First-principles data

## AuSn2 (Fm-3m)
PBEsol results
volume: 24.8 Å³ per atom
expt.: AuSn2 (Pbca): volume = 23.72 Å³/atom (diffraction)

## zinc-blende AlAs (F-43m)
HSE06+D3(BJ) results
theoretical smallest direct gap: 2.633 eV
expt.: smallest direct gap = 3.02 eV (zincblende, 300 K)